First-principles data

Formula  Space group  Theory  G-modulus [GPa]  E [GPa]  Poisson's coefficient ν  Density ρ [g/cm^3]  Bulk modulus [GPa]  Universal anisotropy  expt.
Fe3Cu  Cmmm, orthorhombic  r2SCAN  68.0  180  0.32  8.18  171  2.9  -
hexagonal Al4SiC4  -  r2SCAN  136  325  0.20  3.03  180  0.12  density 3.03 g/cm³ (hexagonal), bulk modulus 182 GPa (powder, 295 K, energy-dispersive synchrotron X-ray diffraction to 6 GPa)
Zr2ZnAl2  C2/m, monoclinic  r2SCAN  62.9  159  0.27  5.41  113  1.4  -
Pd2CrO6  P-1, triclinic  r2SCAN+rVV10  46.2  117  0.26  5.97  50.6  8.3  -
ZrNiGe  Pnma, orthorhombic  r2SCAN  90.2  228  0.27  7.93  163  0.13  -
LaMgGa2Al2  P-3m1, trigonal  r2SCAN  33.5  86.4  0.29  4.78  68.3  2.5  -
Sc2Ru2C3  C2/m  r2SCAN  91.7  235  0.28  6.20  175  0.72  -
Y5ScIn3  P-62m, hexagonal  r2SCAN  31.9  80.9  0.27  5.57  57.6  0.36  -
LaScAu4In2  R-3m  r2SCAN  23.1  63.8  0.38  11.6  87.8  1.4  -
Bi2CuO4  I4/mmm  r2SCAN  55.7  148  0.33  9.44  145  1.0  Bi2CuO4 (P4/ncc): density 8.56 g/cm³
Ca3Ni7Cu2  R-3m, rhombohedral  r2SCAN  50.2  131  0.31  6.34  112  0.21  -
Pd3S4  Fd-3m, cubic  r2SCAN  28.5  78.9  0.38  5.87  114  0.00  -